DFT results

| Compound | Symmetry | Method | Result | measured |
|---|---|---|---|---|
| GaAs | P63/mmc | PBEsol | density 6.329 g/cc; average nearest-neighbor distance 2.669 angstrom; a-axis length 3.702 angstrom; lattice parameter c 6.395 angstrom; d_min(Ga–any atom) 2.669 angstrom | GaAs (F-43m): density 5.32 g/cm³ (semi-insulating) |
| tetragonal SnK₂Cl₆ | P4/mnc | r2SCAN | density 2.711 g/cc; average nearest-neighbor distance 2.631 angstrom; a-axis length 6.972 angstrom; lattice parameter c 10.32 angstrom; d_min(Sn–any atom) 2.442 angstrom | a = 7.058, c = 9.978 Å (diffraction); SnK2Cl6 (cubic I1_1, Fm-3m): density 2.7 g/cm³ |
| SnSi9 | I-4 | r2SCAN | density 2.896 g/cc; average nearest-neighbor distance 2.377 angstrom; a-axis length 8.762 angstrom; lattice parameter c 5.549 angstrom; mean bond length between the Sn site and its 4 nearest neighbours 2.571 angstrom | - |
| orthorhombic GaLiS₂ | Pca2₁ | PBEsol | density 2.861 g/cc; average nearest-neighbor distance 2.271 angstrom; a-axis length 6.552 angstrom; lattice parameter b 8.119 angstrom; lattice parameter c 6.144 angstrom | GaLiS2 (Pna21): density 2.94 g/cm³ (calculated X-ray density) |